HSE06 predicts that CuNd₂O₄ (I4/mmm, #139) has a largest spin moment on one atom of 2.790 μB. As measured, it has an ordered moment of 1.3 μB (for Nd, 0.4 K, neutron diffraction). AM05 gives Ti2ZnGa (P4/mmm) a density of states within about 0.2 eV of the Fermi level of 0.914 states/eV per atom and a mean Fermi velocity of 2.616 10⁵ m/s. PBEsol predicts that PbMgKCs (P2₁/m, #11) has an energy of formation of -0.1 eV per atom. optB88-vdW gives SrCaPd2Sn4Si2 (C2) a density of states within about 0.2 eV of the Fermi level of 0.368 states/eV per atom. HSE06 gives Ni₂Au₂Co (I4mm, #107) (lattice parameters set to CoPd₂Ni₂ values) a theoretical band gap of 0.0 eV. rev-vdW-DF2 gives AsO₂ (C2/m, #12) a theoretical band gap of 2.3 eV. HSE06 predicts that Sn₃P₄ (P4̄3m, #215) ((111) biaxial strain, ε = -0.8%) has a theoretical band gap of 1.5 eV. PET-OMAD-S+D3(BJ) (machine-learned potential) gives TiSeS₄ (P2/m, #10) ((100) biaxial strain, ε = -3.6%) a volume of 17 Å³ per atom. BEEF-vdW gives LuKTe₂ (R3̄m, #166) a mean electron mass of 0.49 electron masses. r2SCAN gives Ta5Ga2C3 (R-3m) an energy of formation of -0.6 eV per atom. HSEsol gives MoHfSeTe₃ (P6̄m2, #187) a theoretical band gap of 0.0 eV. r2SCAN predicts that Y₂Co₂CIn₂ (C2/m, #12) (P = 5 GPa) has a volume of 18 Å³ per atom. GLLB-SC predicts that SiH₈ (I4̄m2, #119) (P = 2 GPa) (remark: doubtful) has a mean electron mass of 1.24 electron masses. LDA gives PdNi4In (P-6m2) (remark: doubtful: it includes the strain energy of another functional's geometry) an energy of formation of 0.1 eV per atom. PBEsol+DMFT gives epsilon-Ti₂N (P4₂/mnm, #136) a largest lasting moment of a d shell in the paramagnet of 0.063 μB, a largest instantaneous moment of a d shell of 1.562 μB and a mass enhancement of the quasiparticles of 1.184. HSE06 predicts that Mn₄WTa₅ (P4/mmm, #123) (P = 6 GPa) has a density of states within about 0.2 eV of the Fermi level of 0.349 states/eV per atom.